{"formula": "TiCoSi", "sg": "Pnma", "xc": "WC", "volume [Å³/atom]": 12.7}
{"formula": "MgCd2Hg3Se6", "sg": "P3m1", "xc": "GGA-PBEsol", "volume [Å³/atom]": 28.3}
{"formula": "ordered InGa0.5Al0.5O3", "sg": "R3", "xc": "GGA-PBE", "volume [Å³/atom]": 11.4}
{"formula": "AlTaO4", "sg": "Pnc2", "xc": "SevenNet-l3i5 (machine-learned potential)", "volume [Å³/atom]": 10.4, "experiment": "AlTaO4 (C2/m): volume = 11.73 Å³/atom (diffraction)"}
{"formula": "skutterudite RhSb3", "xc": "GGA-PBE", "volume [Å³/atom]": 25.7, "experiment": "volume = 24.59 Å³/atom (diffraction)"}
{"formula": "NbWO5", "sg": "I4mm", "xc": "r²SCAN", "volume [Å³/atom]": 18.4}
{"formula": "ordered In0.125Ga0.625Al0.25N", "sg": "I-4m2", "xc": "PET-OMat-S (machine-learned potential)", "volume [Å³/atom]": 12.0}
{"formula": "hcp Mg", "xc": "r²SCAN", "volume [Å³/atom]": 22.4, "experiment": "volume = 23.79 Å³/atom (diffraction)"}
{"formula": "ordered Hf0.25Ti0.75O2", "sg": "Cmmm", "case": "+1.5% isotropic strain within the (010) plane", "xc": "GFN1-xTB (tight binding)", "volume [Å³/atom]": 9.9}
{"formula": "zinc-blende Si0.5Ge0.5", "sg": "F-43m", "xc": "PET-MAD-S 1.6 (machine-learned potential)", "volume [Å³/atom]": 21.4}
{"formula": "ordered CoPdSi0.5Ge0.5", "sg": "P-6m2", "xc": "GGA-PBEsol", "remark": "not the ground state", "volume [Å³/atom]": 12.7}
{"formula": "AgSn", "sg": "P3m1", "xc": "r²SCAN", "volume [Å³/atom]": 22.3}
{"formula": "ThCr2Si2-type BaCo2As2", "xc": "GGA-PBEsol", "volume [Å³/atom]": 18.8}
{"formula": "SnCd3Se2Te2", "sg": "P4mm", "case": "+0.8% uniaxial strain along [110]", "xc": "rev-vdW-DF2", "volume [Å³/atom]": 26.7}
{"formula": "rock-salt SnTe", "sg": "Fm-3m", "case": "uniaxial strain ε = +0.8% along [110]", "xc": "vdW-DF-cx", "volume [Å³/atom]": 31.5, "experiment": "unstrained SnTe (Fm-3m): volume = 31.45 Å³/atom (diffraction)"}
{"formula": "AgSb2", "sg": "P2_1/c", "xc": "PBE+D3(BJ)", "volume [Å³/atom]": 28.9}
{"formula": "ordered Mg0.375Cd0.125Zn0.5O", "sg": "Pm", "case": "uniaxial strain ε = -2% along [001]", "xc": "GGA-PBEsol", "volume [Å³/atom]": 12.3}
{"formula": "WSnC2", "sg": "P3m1", "xc": "GGA-PBEsol", "volume [Å³/atom]": 14.2}
{"formula": "O3-LiCrO2", "xc": "MACE-MPA-0 (machine-learned potential)", "remark": "not the ground state", "volume [Å³/atom]": 9.3, "experiment": "volume = 8.76 Å³/atom (diffraction)"}
{"formula": "ordered MgS0.875Se0.125", "sg": "P3m1", "xc": "PET-OMAD-S (machine-learned potential)", "volume [Å³/atom]": 23.0}
{"formula": "β-InI3", "xc": "DFT-LDA", "volume [Å³/atom]": 40.0}
{"formula": "MgZnO2", "sg": "P-4m2", "xc": "SevenNet-0 (machine-learned potential)", "volume [Å³/atom]": 12.4}
{"formula": "TiS2", "sg": "I-42d", "xc": "GFN1-xTB (tight binding)", "remark": "doubtful: it relaxed to a cell whose proportions differ from the given one's by over 8%", "volume [Å³/atom]": 22.0, "experiment": "TiS2 (C2/m): volume = 39.12 Å³/atom (diffraction)"}
{"formula": "AuGaSe2", "sg": "P3m1", "xc": "PET-MAD-S 1.6 (machine-learned potential)", "volume [Å³/atom]": 25.5}